With PET-OMat-S (machine-learned potential), we obtain for monoclinic FeCr2S4 (C2/m) (under an applied pressure of 12 GPa) a volume per atom of 13 Å³/atom. In experiments on FeCr2S4 (Fd-3m) at ambient pressure, the volume is 17.83 Å³/atom (diffraction).
With PET-MAD-S 1.6 (machine-learned potential), we obtain for rhombohedral CsN3 (R-3m) (remark: without LO-TO splitting) a highest optical phonon frequency at Γ of 2164 cm⁻¹. Experimentally, CsN3 (I4/mcm) has a highest zone-centre phonon of 2022 cm⁻¹ (azide antisymmetric stretch (nu3), infrared active).
Calculations on AuCuCl6 (R-3) with DFT-r2SCAN yield a density of 4.389 g/cm3, a mean nearest-neighbour distance of 2.390 Å, a length of lattice vector a of 6.157 Å, a c-axis length of 16.36 Å and a mean bond length between the Cl site and its 2 nearest neighbours of 2.398 Å.
Calculations on rhombohedral LaYPS (R3m) with optB88-vdW yield a volume per atom of 24 Å³/atom.
Calculations on rhombohedral MgHg4S4Se (R3m) (under biaxial strain of -1.6% in the (0001) plane) with DFT-PBEsol yield a strain energy Es of 3.815 meV per atom and an average in-plane stress (tensile positive) of -1.491 GPa.
Calculations on rhombohedral Mg3Sc2O6 (R3m) with DFT-PBEsol yield an E_f of -3.0 eV atom⁻¹.
With rev-vdW-DF2, we obtain for tetragonal MoSi2 (P4/mmm) (in the unit cell of MoAl2) a density of states within about 0.2 eV of the Fermi energy of 0.628 states/eV per atom.
With r2SCAN+D3(BJ), we obtain for rhombohedral TiMo6 (R-3m) a density of states within about 0.2 eV of the Fermi energy of 0.472 states/eV per atom.
Calculations on rhombohedral NaRhSSe (R3m) with DFT-PBEsol yield a bulk modulus of 63 GPa.
Calculations on Cd2La3In (P4/mmm) with BEEF-vdW (remark: doubtful: the average over energy may be far from the value at the Fermi level itself, and can even change the other way) yield a density of states within about 0.2 eV of the Fermi energy of 1.339 states/eV per atom.
With DFT-HSE06, we obtain for rhombohedral BaPt4O8 (R-3m) (remark: doubtful: a missing or small moment may come from starting with too little spin, or none) a density of states within about 0.4 eV of the Fermi energy of 0.402 states/eV per atom.
Calculations on tetragonal CsCuCl2 (P4/nmm) with DFT-r2SCAN yield a density of 4.017 g/cm3, a mean nearest-neighbour distance of 2.638 Å, a length of lattice vector a of 4.842 Å, a c-axis length of 9.428 Å and a mean bond length between the Cu site and its 5 nearest neighbours of 2.510 Å.
Calculations on orthorhombic Cu2SiO3 (Cmc21) ((100)-plane biaxial strain: +1.6%, cell clamped out of plane) with optB88-vdW yield a calculated E_gap of 1.1 eV.
Calculations on Mg3ZnSn2O8 (R-3m) with DFT-HSE06 yield a calculated lowest direct band-gap energy E_dir of 3.108 eV.
With DFT (LDA), we obtain for Co2Ag3 (R-3m) (remark: doubtful: it includes the strain energy of another functional's geometry) an E_f of 0.5 eV atom⁻¹.
Calculations on Mg2S3O (P21) with r2SCAN+D3(BJ)-ATM yield a calculated E_gap of 2.0 eV.